Calculated properties

DFT (PBEsol) run on monoclinic Cu7Au3 [C2/m] finished: volume per atom = 13.1 Å^3/atom
rigid-ion Morse (force field) run on monoclinic Sr2BaO3 [C2/m] finished: polycrystalline transverse sound velocity = 2.577 km/s, θD from elastic constants = 324.6 K
DFT (PBEsol) run on Ag4Al [R-3m] finished: E_f = -0.04 eV atom⁻¹
MACE-MPA-0 (machine-learned potential) run on rhombohedral FeMoV3Ti3 [R-3] (remark: doubtful: it relaxed to a cell whose proportions differ from the given one's by over 8%) finished: E_f = -0.03 eV atom⁻¹
hybrid DFT (HSE06) run on X2-Y2SiO5 [C2/c] finished: calculated lowest direct bandgap = 6.516 eV; vs observed: optical gap = 6.69 eV (8 K)
DFT (r2SCAN) run on orthorhombic Al5Ag6Ta [Cmmm], lattice parameters set to TaRu6Al5 values finished: density of states N(E) averaged over approximately EF ± 0.4 eV = 0.368 states/eV per atom
DFT (r2SCAN) run on trigonal Ti5HfC4 [P3m1], at 12 gigapascals finished: density of states N(E) averaged over approximately EF ± 0.2 eV = 0.291 states/eV per atom
r²SCAN+rVV10 run on Mn3FePb2F12 [C2] finished: calculated VBM–CBM gap = 1.15 eV
hybrid DFT (HSE06) run on tetragonal potassium oxopentachloromolybdate(V) [I4mm] finished: E_f = -1.66 eV atom⁻¹
WC run on monoclinic GaInRb2As2O [Cm], at 2 gigapascals finished: me* = 0.15 m_0
PET-MAD-S 1.6+D3(BJ) (machine-learned potential) run on W2MoS4Te2 [Cm] finished: E_f = -0.71 eV atom⁻¹
DFT (PBEsol) run on monoclinic Ru3NbO8 [C2/m], at 5 gigapascals finished: volume per atom = 10.5 Å^3/atom
DFT (PBEsol) run on RbYbO2 [R-3m] (remark: doubtful) finished: reciprocal of the direction-averaged inverse hole effective mass = 0.906 m_0
PBEsol+DMFT run on hexagonal vanadium monoselenide [P63/mmc], (10-10) plane strained biaxially by +1.2% (remark: not the ground state) finished: largest screened d-shell local moment in the paramagnetic phase = 2.961 Bohr magnetons, largest instantaneous d-shell magnetic moment = 3.106 Bohr magnetons
DFT (r2SCAN) run on Cd6S5Se [R3m], at 2 GPa finished: volume per atom = 25.2 Å^3/atom
mBEEF run on Ti2MnRu3 [P4/mmm], on the lattice of V2MnRu3 finished: total magnetic moment per atom = 0.59 μ_B/atom
TM run on tetragonal Ru2Co2GeSi [P4mm] finished: density of states N(E) averaged over approximately EF ± 0.2 eV = 0.986 states/eV per atom, spin polarization near the Fermi level = -2.62 %, maximum atom-resolved spin moment = 1.365 Bohr magnetons
HLE17 run on Ar [Fm-3m], at 2 GPa finished: calculated VBM–CBM gap = 11.23 eV; vs observed: Ar (fcc, Fm-3m) at ambient pressure: band gap = 14.15 eV
DFT (r2SCAN) run on TaNb3As4Se4 [C2], at 5 GPa finished: volume per atom = 18.3 Å^3/atom
DFT (r2SCAN) run on B2 RhAl [Pm-3m] finished: volume per atom = 13.2 Å^3/atom
SevenNet-l3i5 (machine-learned potential) run on orthorhombic B4P3Bi [Amm2] finished: frequency of the lowest Γ-point optical mode (negative values denote imaginary frequencies) = 121.7 cm-1
BLYP run on tetragonal InCs2H5 [P4/mmm], ε_[110] = -1%, uniaxial finished: reciprocal of the direction-averaged inverse hole effective mass = 0.855 m_0
DFT (PBEsol) run on Fe2P-type Pd2Ge finished: volume per atom = 14.7 Å^3/atom
rVV10 run on thiourea (CH4N2S) phase VI [Pnma], at 1 gigapascals finished: reciprocal of the direction-averaged inverse hole effective mass = 1.914 m_0